Task: estimate the GFN1-xTB (tight binding) result for 2H-tungsten(IV) selenide.
Answer: atomic volume 18.9 Å³ per atom
In experiments on WSe2 (P63/mmc), the volume is 20.26 Å³/atom (diffraction).

Q: What does DFT-PBEsol give for Al2Mo (space group P-3m1, No. 164)?
A: The atomic volume is 14.9 Å³ per atom.

Task: estimate the DFT-r2SCAN result for LiNi3Cu3Ga (space group Amm2, No. 38).
Answer: atomic volume 11.3 Å³ per atom

Q: What does GFN1-xTB (tight binding) give for CoNi3Si8 (space group Pmmm, No. 47) (-1% equibiaxial strain in (001))?
A: The atomic volume is 14.4 Å³ per atom.

Task: estimate the revPBE result for TaVN2 (space group Pmm2) (-2% uniaxial strain along [100]).
Answer: atomic volume 9.9 Å³ per atom

Task: estimate the MACE-MPA-0 (machine-learned potential) result for Cd7SSe6 (space group Imm2, No. 44).
Answer: atomic volume 29.7 Å³ per atom

Q: What does SevenNet-l3i5 (machine-learned potential) give for MoSi2-type AlAu2 (space group I4/mmm, No. 139)?
A: The atomic volume is 16.9 Å³ per atom.

Task: estimate the DFT-PBEsol result for cubic ScPb2TaO6 (space group Fm-3m, No. 225).
Answer: atomic volume 13.3 Å³ per atom